formula, symmetry, theory, energy of formation [eV/atom], measured
ReMoW2C4, Amm2, DFT (r2SCAN), -0.1, -
La4Sb3, I4/mmm, DFT (PBEsol), -1.1, "La4Sb3 (I-43d): formation enthalpy = -832.1 kJ/mol (300 K, direct-reaction isoperibol calorimetry)"
In2NiBa6, P2_1/c, DFT (r2SCAN), -0.2, -
AgSbTe3, R-3m, r2SCAN+rVV10, 0.0, -
Ba3AgBi4O12, I4/mmm, DFT (r2SCAN), -1.6, -
alpha-Bi2O5Se, -, r2SCAN+rVV10, -1.3, "formation enthalpy = -959.49 kJ/mol (298.15 K, determinations scatter widely, none recommended, calorimetry)"
In2Mg3B2, R-3m, DFT (r2SCAN), -0.1, -
Bi13As2, P-3m1, r2SCAN+rVV10, 0.1, -
Ta2BS2, P-3m1, optB86b-vdW, -1.0, -
ordered BeSe0.8S0.2, P3m1, r2SCAN+rVV10, -1.0, -
VTeOF7, Cm, r2SCAN+rVV10, -2.6, -
WAlSr2O6, Fm-3m, DFT (r2SCAN), -3.0, -